[HSE06 hybrid DFT] HfZrTiS₆, Cl dopant on a S site (Cl_{S}) (next to 2 Hf and 1 Zr) in a sheet, 3.33% Cl (remark: doubtful): computed max. energy gap near E_F = 1.145 eV
[DFT (PBEsol)] Sc₂GaAlO₆ [R3̄]: bulk modulus B = 163 GPa
[r2SCAN meta-GGA] CdZn₃S₃Te [P3m1], neutral Zn-site vacancy (V_{Zn}) (site 4 of 6), 48-atom cell (remark: doubtful: the moment doesn't fit the electron count, so bands are partly filled on this k-mesh): M_tot per cell = 0.749 μB, highest spin magnetic moment among all atomic sites = 0.169 μB
[r2SCAN-L] CrTiCN [P-1], neutral C-on-N antisite, 32-atom cell, from the pure elements (remark: doubtful: it includes the strain energy of another functional's geometry): formation energy = 2.54 eV
[MACE-MPA-0 (machine-learned potential)] TaW₂B₆ [R3̄m]: bulk modulus B = 221 GPa
[LAK] KHI2 [I4/mcm]: average electron effective mass = 0.72 m₀
[MACE-MPA-0 (machine-learned potential)] Mg₂ZrIr₃ [P2/m], Ti dopant on a Zr site (Ti_{Zr}), 1 in 8: substitution energy = 0.05 eV
[PET-OMat-S (machine-learned potential)] Fe5AgPt3Ni [Pmm2]: cell volume per atom = 13.1 Å3/atom
[DFT (PBEsol)] HfNbMn₂ [Fm3̄m]: a = 6.139 Å
[HSE06 hybrid DFT] ilmenite-type CaSnO₃, Ag dopant on a Sn site (Ag_{Sn}), 1 in 6: computed max. energy gap near E_F = 1.902 eV, computed HOMO-LUMO energy gap ΔE_HL = 1.751 eV, M_tot per cell = 1 μB, highest spin magnetic moment among all atomic sites = 0.263 μB; vs lab value: undoped CaSnO3 (R-3): band gap 4.4 eV (powder, optical absorption)
[PET-OMat-S (machine-learned potential)] RhCo(110) slab [I4₁/amd], 10.2 Å film: surface energy = 2.30 J/m^2
[r2SCAN meta-GGA] Y₂ScInN₄(100) slab [Pmm2], 11.9 Å film: surface energy = 1.03 J/m^2
[HSE06 hybrid DFT] MgNi₂P₂ [I4/mmm], Al dopant on a Ni site (Al_{Ni}), 1 in 10: substitution energy = 1.15 eV
[MEAM (force field)] Co₅Pd₃ [R3m]: cell volume per atom = 12.6 Å3/atom
[DFT (PBEsol)] Ba4IrO6 [R-3c], Cs substituting for Ba (8-fold site), 1 in 16: substitution energy = 2.91 eV
[HSE06 hybrid DFT] TbNi₂B₂C(100) slab [I4/mmm], 7.0 Å film: work function Φ = 3.96 eV